Experiment gives Pd (Fm-3m) a shear modulus of 43 GPa (polycrystal), a Young's modulus of 124 GPa (298 K), a C11 of 227.1 GPa (fcc, 298 K) and a C12 of 173 GPa (fcc). DFT-r2SCAN predicts that face-centered cubic Pd has an electronic DOS in a window of about ±0.2 eV centered on the Fermi energy of 2.043 states/eV per atom, an average electron speed at the Fermi level of 2.925 10⁵ m/s, a G_VRH of 37.18 GPa, a modulus of elasticity (Hill average) of 104.5 GPa, a C11 of 210.9 GPa and a C12 of 172.0 GPa.
When unstrained GaP (F-43m) is measured, the volume is 20.24 Å³/atom (diffraction). GFN1-xTB (tight binding) predicts that zincblende GaP [F-43m, cubic] (-1.6% biaxial strain in the (001) plane) has a volume of 22 A^3/atom.
DFT (LDA) predicts that CsCl-type YCu has a volume of 19 A^3/atom.
DFT-PBE gives AlBN2 [P3m1] a mh* (harmonic average over directions) of 0.814 mₑ.
As measured, unstrained BaS (NaCl structure, Fm-3m) has a smallest direct gap of 3.94 eV (2 K, at X). PBE0 gives NaCl-type BaS (-1.5% biaxial strain in the (111) plane) a calculated lowest direct bandgap of 4.065 eV.
PET-OMat-S (machine-learned potential) gives Ta3NbC2 [P3m1, trigonal] a ΔHf of -0.6 eV per atom.
DFT-r2SCAN gives delta′-NbN (-1% biaxial strain in the (0001) plane) an ab-plane ρ × λ of 30.12 10⁻¹⁶ Ω m², a ρ0 × λ (∥ c) of 20.92 10⁻¹⁶ Ω m², a ΔE vs. the undeformed cell of 5.222 meV atom⁻¹ and a mean in-plane stress σ∥ (positive = tensile) of -7.956 GPa.
SCAN predicts that Sn [Cmce, orthorhombic] has an electronic DOS in a window of about ±0.4 eV centered on the Fermi energy of 0.467 states/eV per atom.
DFT (LDA) gives YScAlN3 [P3m1, trigonal] (remark: doubtful: the gap is so narrow that the bands may be inverted) a mh* (harmonic average over directions) of 0.426 mₑ.
As measured, Y2C (R-3m) at ambient pressure has a volume of 22.71 Å³/atom (diffraction). DFT-PBEsol gives Y2C [R-3m] (at 1.5 GPa) a volume of 22 A^3/atom.
DFT-PBEsol predicts that LaPb3 [Pm-3m] (at 4 GPa) has an electronic DOS in a window of about ±0.2 eV centered on the Fermi energy of 0.641 states/eV per atom, a G_VRH of 31.33 GPa, a modulus of elasticity (Hill average) of 82.27 GPa, a C11 of 100.0 GPa, a C12 of 59.93 GPa and a C44 of 42.26 GPa.
DFT-PBEsol gives Ti2AlN [P63/mmc] (at 5 GPa) an electronic DOS in a window of about ±0.2 eV centered on the Fermi energy of 0.448 states/eV per atom.
In the lab, NbAl3 (I4/mmm) shows a = 3.848, c = 8.615 Å (tetragonal). In the lab, NbAl3 (DO22, I4/mmm) shows a density of 4.5 g/cm³ (approximate). DFT-PBEsol predicts that D022 NbAl3 has a ρ of 4.609 g/cm^3, a mean nearest-neighbor separation of 2.704 Å, an a of 3.824 Å, a c-axis length of 8.569 Å and a mean distance between the niobium site and the 12 closest atoms of 2.815 Å.
MACE-MPA-0 (machine-learned potential) gives TiNbC2 [P-3m1, trigonal] a bulk modulus of 259 GPa.
DFT-PBEsol gives B2 LaMg [Pm-3m] a room-temperature resistivity of 41 μΩ cm.
PET-OMat-S (machine-learned potential) gives MgZn2Se3 [I-4m2, tetragonal] a volume of 25 A^3/atom.